| Formula | Space group | System | Functional | Remark | Result | lab value |
|---|---|---|---|---|---|---|
| Li2TiBr6 | P-31m | - | r2SCAN-L | - | calculated smallest direct gap 1.757 eV | - |
| potassium hexafluoroantimonate (KSbF6) | R-3 | constrained to the KUF6 lattice | r2SCAN | - | calculated smallest direct gap 5.951 eV | - |
| LiRb2AsF6 | Fm-3m | - | MGGAC | - | calculated smallest direct gap 5.496 eV | - |
| Zn3CdS3Se | Cm | constrained to the MgZn3S3Se lattice | evGW0@r2SCAN | - | calculated smallest direct gap 3.084 eV | - |
| YNiSb | F-43m | - | PBEsol | - | calculated smallest direct gap 1.244 eV | - |
| Pb2GeSe4 | P21/m | constrained to the Ba2GeSe4 lattice | PBEsol | - | calculated smallest direct gap 0.662 eV | unstrained Pb2GeSe4 (I-43d): band gap = 1.42 eV (optical) |
| elpasolite YbNaCs2Cl6 | - | - | DSH | 4f levels left out | calculated smallest direct gap 8.720 eV | - |
| SiSb4Se7 | P-3m1 | on the lattice of SiSb4Te7 | HSE06 | - | calculated smallest direct gap 0.955 eV | - |
| O1-nickel dioxide | - | C2/m symmetry prior to optimization | HSE06 | - | calculated smallest direct gap 2.529 eV | - |
| SiGe | P-6m2 | +1.5% (10-10) biaxial strain | GW (G0W0@r2SCAN) | - | calculated smallest direct gap 1.351 eV | - |
| C2H7N3S2 | P-1 | at 1 gigapascals | LDA | - | calculated smallest direct gap 1.363 eV | - |
| Al2Sc2YN5 | C2/m | +1% (001) biaxial strain | HSE06 | - | calculated smallest direct gap 2.244 eV | - |
| anti-CdCl2-type cesium oxide | - | -1.5% (0001) biaxial strain | PBE0@PBE | - | calculated smallest direct gap 3.638 eV | unstrained Cs2O (R-3m): smallest direct gap = 2.2 eV (powder, 4.2 K, optical absorption) |
| InCaCl3 | R3m | - | QSGW | - | calculated smallest direct gap 6.728 eV | - |
| Li2GeO3 | Cmc21 | on the lattice of Li2SiO3 | PBEsol | - | calculated smallest direct gap 3.889 eV | unstrained Li2GeO3 (Cmc21): optical gap = 6.0 eV |
| ZrTeBrI | R3m | - | HISS | - | calculated smallest direct gap 1.461 eV; hole eff. mass (directional harmonic avg.) 0.681 m0 | - |
| scheelite strontium tungstate | - | - | mBJ | - | calculated smallest direct gap 5.394 eV | - |
| lead telluride (PbTe) | I4/mmm | - | r2SCAN+rVV10 | - | calculated smallest direct gap 0.905 eV | PbTe (rocksalt, Fm-3m): smallest direct gap = 0.32 eV (300 K) |
| Ag2ZnSiTe4 | I-4 | on the lattice of Na2ZnSiTe4 | HSE06 | doubtful: it relaxed to a cell whose proportions differ from the given one's by over 8% | calculated smallest direct gap 1.099 eV; hole eff. mass (directional harmonic avg.) 0.270 m0 | - |
| MgLiSeH | R-3m | - | r2SCAN | - | calculated smallest direct gap 4.121 eV | - |
| InSeO3F | P-1 | constrained to the ScSeO3F lattice | AM05 | - | calculated smallest direct gap 3.541 eV | - |
| C14H14N4O6 | P-1 | at 2 gigapascals | rVV10 | - | calculated smallest direct gap 1.907 eV | - |
| AgNCO | R3m | - | HSE06 | - | calculated smallest direct gap 3.395 eV; hole eff. mass (directional harmonic avg.) 1.263 m0 | - |
| C6H8O5 | P2/c | at 2 gigapascals | rVV10 | - | calculated smallest direct gap 3.030 eV | - |